DFT (PBEsol) predicts that HfO₈Zr₃ in P1 has a conduction-band effective mass of 1.81 m_e.
r2SCAN meta-GGA predicts that AlKSeTe in P222₁ has a density of 3.493 g cm⁻³, a ⟨d_NN⟩ of 2.677 angstrom, an a of 7.523 angstrom, a cell length b of 7.529 angstrom and a c-axis length of 9.155 angstrom.
r2SCAN meta-GGA predicts that CuMg₃RhY₃Zn in P-62c has an atomic volume of 21.4 Å^3/atom.
DFT (PBEsol) predicts that BaSrHfS4 in Cmcm has an atomic volume of 25.9 Å^3/atom.
Experiment gives NbS (P63/mmc) a volume of 15.42 Å³/atom (diffraction). r2SCAN meta-GGA predicts that NiAs-type NbS has an atomic volume of 15.6 Å^3/atom.
HSE06 hybrid DFT gives ThSi2-type YSi2 in I41/amd (+0.5% biaxial strain in the (110) plane) a density of states N(E) averaged over approximately E_F ± 0.2 eV of 0.266 states/eV per atom, a strain energy of 0.502 meV atom⁻¹ and an average in-plane stress (tensile positive) of 0.950 GPa.
DD-r2SCANH gives Pb2MgSe3 in Immm (+2% biaxial strain in the (001) plane) a computed E_gap of 1.32 eV.
DFT-LDA gives Ni₃S₄Zn in P-43m an enthalpy of formation of -0.40 eV per atom.
r2SCAN meta-GGA gives GeRb₂Se₄Zn in P4₂/mcm an atomic volume of 27.4 Å^3/atom.
r2SCAN-L gives CaGe₃Te₄ in Pm an atomic volume of 29.3 Å^3/atom.
HSE06 hybrid DFT gives Ge₄Pt₂Ta₃Zr in Cm (uniaxial [001] strain of -1%) a density of states N(E) averaged over approximately E_F ± 0.2 eV of 0.288 states/eV per atom, a strain energy of 0.736 meV atom⁻¹ and a stress along the uniaxial loading direction (positive for tension) of -1.377 GPa.
MACE-MPA-0 (machine-learned potential) gives FePdRh in P4/nmm an enthalpy of formation of -0.06 eV per atom.
HSE06 hybrid DFT predicts that Al₂Fe₉Si in P-3m1 has a net magnetic moment μ of 2.07 Bohr magnetons per atom.
rVV10 predicts that C₁₀H₅Cl₂NO₂ in P-1 (remark: doubtful) has a harmonic average of the effective mass of holes over crystal directions of 4.515 m_e.
DFT-LDA predicts that C₃H₇PO₂ in P-1 (pressure: 2 GPa) has a harmonic average of the effective mass of holes over crystal directions of 1.855 m_e.
r2SCAN meta-GGA gives AgPt₄Zn₃ in I4/mmm an enthalpy of formation of -0.46 eV per atom.
DFT-LDA gives Sc2Se2Te in Immm (-1% biaxial strain in the (001) plane) a strain energy of 2.225 meV atom⁻¹ and an average in-plane stress (tensile positive) of -1.391 GPa.
DFT-LDA predicts that KAlO2 in Pbca (-0.8% biaxial strain in the (001) plane) (remark: doubtful) has a harmonic average of the effective mass of holes over crystal directions of 3.118 m_e.
DFT (PBEsol) predicts that CdHgSTe in R3m has a VRH shear modulus G of 14.25 GPa, a Young's modulus E in the Hill approximation of 38.90 GPa, an elastic stiffness coefficient c11 of 70.15 GPa, an elastic stiffness coefficient c12 of 36.18 GPa, an elastic stiffness coefficient c13 of 34.29 GPa and an elastic stiffness coefficient c33 of 80.87 GPa.
rev-vdW-DF2 gives Ga₇InSSe₇ in P3m1 (biaxially strained by +2% in the (0001) plane) (remark: doubtful: the gap is so narrow that the bands may be inverted) a conduction-band effective mass of 0.07 m_e.
mBEEF predicts that Ag₂Au₉Co in C2/m has a net magnetic moment μ of 0.18 Bohr magnetons per atom.
HSE06 hybrid DFT gives a 2D sheet of MoS₃SeW (uniaxially strained in-plane by -2%, normal to a shortest lattice vector) (remark: doubtful) an IP of 6.24 eV.
GFN1-xTB (tight binding) gives Cu7Au in P-6m2 a lowest optical-branch frequency at the BZ center (negative for an imaginary mode) of 57.99 cm^-1.
HSE06 hybrid DFT gives C10H24N2NiO6 in C2 (at 4 GPa) a computed E_gap of 5.45 eV.